Simulation summary

At the HSE06 level, monoclinic Cs4BeBiAs in P2_1/m shows a computed direct band gap of 1.54 eV and a computed E_g (with SOC) of 1.19 eV.
At the r2SCAN+rVV10 level, tetragonal K3Tc4O12 in P4/mmm shows a bulk modulus B of 219 GPa.
At the r2SCAN+U level, trigonal Rh2WO6 in P321 shows a bulk modulus B of 226 GPa.
According to r2SCAN, orthorhombic YRuSi3 in Cmmm has a net magnetization of 0.00 μB/atom.
According to r2SCAN, tetragonal Sc2CuSb in I4/mmm has a cell volume per atom of 19.4 Å³ per atom.
At the r2SCAN level, orthorhombic Li2AuTaTe4 in Pma2 shows a ρ of 5.51 g/cm^3, an E_hull (compound itself excluded from the hull) of 22 meV atom⁻¹ and a crystal binding energy relative to isolated atoms of 3.57 eV/atom.
According to r2SCAN+rVV10, the (113) surface plane of tetragonal Mg8GeSb in P4mm has a surface formation energy of 0.73 J/m².
At the r2SCAN level, hexagonal Sc3BeB5 in P-62m shows a net magnetization of 0.00 μB/atom.
At the r2SCAN level, the (331) surface plane of half-Heusler MnNiAs shows a surface formation energy of 1.45 J/m².
At the HSE06 level, Ag2MgF8 in P4/mcc shows a Δn at 193 nm (HSE06 bands) of 0.082 and an index of refraction at λ = 193 nm (HSE06) of 1.15.
According to r2SCAN, orthorhombic DyZnGa in Pnma has a shear modulus of 57 GPa and a modulus of elasticity of 135 GPa.
At the r2SCAN+U level, CuHg3O4 in P-4 shows a cell volume per atom of 14.6 Å³ per atom.
According to HSE06+D3, rhombohedral PdS2 in R-3m has a cell volume per atom of 18.4 Å³ per atom. Measurements on PdS2 (Pbca) find a volume of 18.99 Å³/atom (diffraction).
According to r2SCAN, monoclinic Cs2BeSnTe4 in C2/c has a ρ of 4.67 g/cm^3, an E_hull (compound itself excluded from the hull) of 9 meV atom⁻¹ and a crystal binding energy relative to isolated atoms of 2.96 eV/atom.
At the r2SCAN+rVV10 level, orthorhombic Mg2Ti6Zn in Fmmm shows an enthalpy of formation of -0.02 eV/atom.
According to r2SCAN+rVV10, hexagonal Rb2Cu2SeS in P-6m2 has a computed E_P at the smallest direct gap of 1.37 eV.
According to r2SCAN, the (010) surface plane of orthorhombic CsRbLuGaO4 in Pca2_1 has a surface formation energy of 1.18 J/m².
At the r2SCAN level, BaZnI4 in P21/c shows a shear modulus of 6 GPa and a modulus of elasticity of 15 GPa.
According to r2SCAN+DMFT at 600 K with a fixed double counting, paramagnetic, with an assumed rate for phonons, tetragonal FeIn in P4/mmm (double counting: fixed, bands: r2scan, kelvin: 600) has a dc resistivity ρ at T = 600 K (DMFT) of 210 uOhm cm and a paramagnetic DMFT Seebeck coefficient at 600 K of -7 μV/K.
According to G₀W₀@r2SCAN, monoclinic ZnIn2Ga2As4Te in Cm has a N_v*K* (electrons, G_0W_0) of 0.9, a m_e* (G0W0, lightest direction) of 0.06 m0, a maximum eigenvalue of the G0W0 electron effective mass tensor of 0.06 m0, an assured n-type complexity factor calculated with G0W0 of 0.9 and an assured m*_DOS,e (G₀W₀) of 0.06 m0.
According to Boltzmann equation in r2SCAN, Mg2Ta2V2O9 in P-3c1 (temperature: 300) has a mean relative phonon linewidth at 300 K (BTE, r2SCAN) of 1.78 % and a relative coherence contribution to the lattice thermal conductivity at 300 K (BTE, r2SCAN) of 5.95 %.
According to r2SCAN, the (130) surface plane of orthorhombic ThTc2SiC in Cmcm has a surface formation energy of 2.02 J/m².
At the r2SCAN level, Zr2SiS2 in P4/nmm shows an enthalpy of formation of -1.50 eV/atom.
According to r2SCAN, cubic ZrMnFe4 in F-43m has a maximum local magnetic moment of 3.71 Bohr magnetons, a net magnetization of 1.70 T, an unsigned degree of spin polarisation at E_F of 60 % and an energy change from FM to the most stable non-FM ordering of 130 meV per magnetic atom.